We ran r2SCAN+rVV10 shifted to the HSE06 gap on U₃LiNa₃Se₈ (space group R-3m) and found that its long-wavelength refractive index is 2.50, its ε_∞ is 6.26, its real refractive index (589 nm) is 3.16, its birefringence in the long-wavelength limit is 0.447, its optical anisotropy Δn (589 nm) is 1.213 and its threshold energy for direct absorption of 1 per micrometer is 2.21 eV. When CoPO4 (space group I-4) is calculated with r2SCAN+U shifted to the HSE06 gap, the long-wavelength refractive index is 1.74, the ε_∞ is 3.03, the real refractive index (589 nm) is 1.83, the birefringence in the long-wavelength limit is 0.038, the optical anisotropy Δn (589 nm) is 0.041 and the ν_d is 9.0. When La5Si3N9 (space group Cmce) is calculated with r2SCAN shifted to the HSE06 gap, the long-wavelength refractive index is 2.51, the ε_∞ is 6.29, the real refractive index (589 nm) is 2.64, the birefringence in the long-wavelength limit is 0.063, the optical anisotropy Δn (589 nm) is 0.082 and the ν_d is 14. When C₂₀H₂₂N₂NiO₁₀S₂ (space group P-1) is calculated with r2SCAN+rVV10 shifted to the HSE06 gap, the long-wavelength refractive index is 1.76, the ε_∞ is 3.09, the real refractive index (589 nm) is 1.81, the birefringence in the long-wavelength limit is 0.365, the optical anisotropy Δn (589 nm) is 0.417 and the ν_d is 20. When Li₅NAt₂ (space group Immm) is calculated with r2SCAN shifted to the HSE06 gap + spin-orbit coupling, the long-wavelength refractive index is 2.11, the ε_∞ is 4.44, the real refractive index (589 nm) is 2.24, the birefringence in the long-wavelength limit is 0.027, the optical anisotropy Δn (589 nm) is 0.033 and the threshold energy for direct absorption of 1 per micrometer is 2.71 eV. When Tl5BiSe4 (space group C2/m) is calculated with r2SCAN+rVV10 shifted to the HSE06 gap, the long-wavelength refractive index is 3.74, the ε_∞ is 14.0, the real refractive index (589 nm) is 4.93, the birefringence in the long-wavelength limit is 0.033, the optical anisotropy Δn (589 nm) is 0.363 and the threshold energy for direct absorption of 1 per micrometer is 1.03 eV. We ran r2SCAN+rVV10 shifted to the HSE06 gap on CdS₂O₃·2H₂O (space group P2₁/c) and found that its long-wavelength refractive index is 1.77, its ε_∞ is 3.15, its real refractive index (589 nm) is 1.80, its birefringence in the long-wavelength limit is 0.088, its optical anisotropy Δn (589 nm) is 0.098 and its ν_d is 37. We ran r2SCAN+rVV10 shifted to the HSE06 gap on AlBiBa₂Se₅ (space group Cmc2₁) and found that its long-wavelength refractive index is 2.65, its ε_∞ is 7.03, its real refractive index (589 nm) is 2.92, its birefringence in the long-wavelength limit is 0.095, its optical anisotropy Δn (589 nm) is 0.133 and its threshold energy for direct absorption of 1 per micrometer is 2.62 eV. We ran r2SCAN+rVV10 shifted to the HSE06 gap on IrInCl₆ (space group C2) and found that its long-wavelength refractive index is 1.99, its ε_∞ is 3.95, its real refractive index (589 nm) is 2.04, its birefringence in the long-wavelength limit is 0.089, its optical anisotropy Δn (589 nm) is 0.106 and its ν_d is 24. Measurements on ZnSe (F-43m) find a refractive index of 2.4 (infrared) and an electronic permittivity of 6.2. When 4H-zinc selenide (space group P6₃mc) is calculated with r2SCAN shifted to the HSE06 gap, the long-wavelength refractive index is 2.45, the ε_∞ is 6.02, the real refractive index (589 nm) is 2.62, the birefringence in the long-wavelength limit is 0.008, the optical anisotropy Δn (589 nm) is 0.006 and the threshold energy for direct absorption of 1 per micrometer is 2.48 eV. When TaCu₂LiSe₄ (space group P-42m) is calculated with r2SCAN+rVV10 shifted to the HSE06 gap, the long-wavelength refractive index is 2.44, the ε_∞ is 5.93, the real refractive index (589 nm) is 2.62, the birefringence in the long-wavelength limit is 0.189, the optical anisotropy Δn (589 nm) is 0.249 and the threshold energy for direct absorption of 1 per micrometer is 3.03 eV. When Al₃TbCl₁₂ (space group P3₁12) is calculated with r2SCAN+rVV10 shifted to the HSE06 gap, the long-wavelength refractive index is 1.63, the ε_∞ is 2.66, the real refractive index (589 nm) is 1.65, the birefringence in the long-wavelength limit is 0.008, the optical anisotropy Δn (589 nm) is 0.009 and the ν_d is 47. When Rb₃HoP₂O₈ (space group P-3m1) is calculated with r2SCAN shifted to the HSE06 gap, the long-wavelength refractive index is 1.62, the ε_∞ is 2.62, the real refractive index (589 nm) is 1.63, the birefringence in the long-wavelength limit is 0.010, the optical anisotropy Δn (589 nm) is 0.011 and the ν_d is 69. When DyHIBr (space group R3m) is calculated with r2SCAN+rVV10 shifted to the HSE06 gap, the long-wavelength refractive index is 2.22, the ε_∞ is 4.91, the real refractive index (589 nm) is 2.30, the birefringence in the long-wavelength limit is 0.054, the optical anisotropy Δn (589 nm) is 0.070 and the ν_d is 20. When EuSi₂O₂N₂ (space group P1) is calculated with r2SCAN shifted to the HSE06 gap, the long-wavelength refractive index is 1.88, the ε_∞ is 3.52, the real refractive index (589 nm) is 1.94, the birefringence in the long-wavelength limit is 0.098, the optical anisotropy Δn (589 nm) is 0.152 and the threshold energy for direct absorption of 1 per micrometer is 2.93 eV. When Nb₂Co₂O₇ (space group C2/m) is calculated with r2SCAN+U shifted to the HSE06 gap, the long-wavelength refractive index is 2.05, the ε_∞ is 4.22, the real refractive index (589 nm) is 2.11, the birefringence in the long-wavelength limit is 0.083, the optical anisotropy Δn (589 nm) is 0.090 and the ν_d is 25.